GGA-PBEsol gives hcp Cd a bulk resistivity at room temperature of 7.8 μΩ cm. Experiment gives Cd (P63/mmc) a resistivity of 7.4 μΩ cm (298 K). GGA-PBEsol predicts that ScCuS2 (space group P3m1) (-0.8% uniaxial strain along [0001]) has a lattice constant a of 3.710 Å, a c of 5.870 Å, a calculated density of 4.096 g/cm^3, a mean distance to the closest neighbouring atom of 2.320 Å, a smallest first-neighbour distance of sulfur of 2.240 Å and a longest S bond length in the first coordination shell of 2.525 Å. Experimentally, unstrained ScCuS2 (P3m1) has a = 3.733, c = 6.098 Å (diffraction). GGA-PBE gives Zr2VB6 (space group R-3m, #166) a formation enthalpy of -0.85 eV per atom. PET-OMAD-S (machine-learned potential) gives Cu2InGaTe4 (space group I-4) a G_Hill of 20.34 GPa, a Hill Young's modulus E_H of 53.77 GPa, a frequency of the highest optical mode at Γ in the computed cell of 192.6 1/cm, a mixing enthalpy with respect to I-42d CuInTe2 and I-42d CuGaTe2 of 3.583 meV/atom, a Hill-averaged Poisson ratio of 0.322 and an aggregate compressional wave velocity V_P of 3.586 km s⁻¹. LDA predicts that Ta3Al5 (space group P4/mmm, #123) has an atomic volume of 15.6 A^3/atom. LDA gives LiI (space group Fm-3m, #225) (under 1 GPa pressure) a calculated electronic band gap of 4.21 eV. In experiments on LiI (NaCl structure, Fm-3m) at ambient pressure, the band gap is 6.1 eV. GW (G0W0@PBE) gives B1 MgSe (shear strain of +1.8% between the [110] and [001] directions) a calculated electronic band gap of 2.81 eV. In the lab, unstrained MgSe (zinc blende, F-43m) shows a band gap of 4.05 eV (300 K). GGA-PBEsol predicts that Au2S (space group Pn-3m, #224) (remark: without LO-TO splitting) has a highest Γ-point phonon frequency of 410 1/cm. GGA-PBEsol gives gamma-TiAl (space group P4/mmm, #123) an atomic volume of 15.8 A^3/atom. r²SCAN predicts that zinc-blende SiGe (biaxially strained by -0.8% in the (001) plane) has an atomic volume of 21.2 A^3/atom. LDA predicts that HgAl2C2 (space group P-3m1) has an atomic volume of 12.6 A^3/atom. GGA-PBE predicts that delafossite CuAlO2 (space group R-3m) has a conduction-band effective mass of 0.66 mₑ.